First-principles data

VFeCoSn (F-43m) was studied in r²SCAN (remark: doubtful), where its net magnetization equals 0.52 Bohr magnetons per atom.
Within LDA, Fe3Al (Fm-3m) (remark: doubtful: the run may have ended in a false, metastable or unconverged electronic or spin state) is found to have a net magnetization of 0.77 Bohr magnetons per atom. In experiments on it, the saturation moment per atom is 1.3 μB.
La2CrMoO8 (C2) (uniaxial strain ε = +1% along [001]) was studied in HSE06, where its net magnetization equals 0.17 Bohr magnetons per atom.
Within OFR2, AgNi2VS4 (P-42m) (-1.2% uniaxial strain along [110]) is found to have a net magnetization of 0.24 Bohr magnetons per atom.
CuNb2O6 (P-1) was studied in r²SCAN (remark: not the ground state), where its net magnetization equals 0.11 Bohr magnetons per atom.
BaFeSO (P21/m) was studied in r²SCAN, where its net magnetization equals 0.00 Bohr magnetons per atom.
Within MS0, γ′-Ni3Al (-0.8% isotropic strain within the (001) plane) is found to have a net magnetization of 0.25 Bohr magnetons per atom. Measurements on unstrained Ni3Al (Pm-3m) find a saturation moment per atom of 0.0563 μB (magnetization measurement).
Within r²SCAN, L21 TaCo2Ga ((001) in-plane biaxial strain of -3.6%, no out-of-plane cell relaxation) is found to have a net magnetization of 0.50 Bohr magnetons per atom.
Within r²SCAN, Li2MnSnSe4 (I-4) (-3% biaxial strain in the (001) plane) is found to have a net magnetization of 0.00 Bohr magnetons per atom.
Within HISS, Cu2MnSnS4 (I-4) (remark: not the ground state) is found to have a net magnetization of 0.62 Bohr magnetons per atom. In experiments on Cu2MnSnS4 (I-42m), the saturation moment per atom is 0.5875 μB (in a saturating field, 1.4 K, vibrating-sample magnetometry).
VCrPt4 (Pmmm) (-3% uniaxial strain along [010]) was studied in HSE06 (remark: doubtful: the cells may be in different spin or electronic states, so their differences needn't come from the stated change), where its net magnetization equals 0.78 Bohr magnetons per atom.
Within GGA-PBEsol, FeRhSi2 (P4/mmm) (on the lattice of FeCoSi2) is found to have a net magnetization of 0.21 Bohr magnetons per atom.
Within LDA, MnInAl (Pmmm) is found to have a net magnetization of 0.00 Bohr magnetons per atom.
Within PBE0-1/3, MnTe (Cmc21) (uniaxial strain ε = +0.8% along [100]) is found to have a net magnetization of 0.00 Bohr magnetons per atom.
RbMoSO6 (P312) was studied in HSE06, where its net magnetization equals 0.11 Bohr magnetons per atom.
TiAs (P-6m2) was studied in r2SCAN+SOC, where its net magnetization equals 0.43 Bohr magnetons per atom.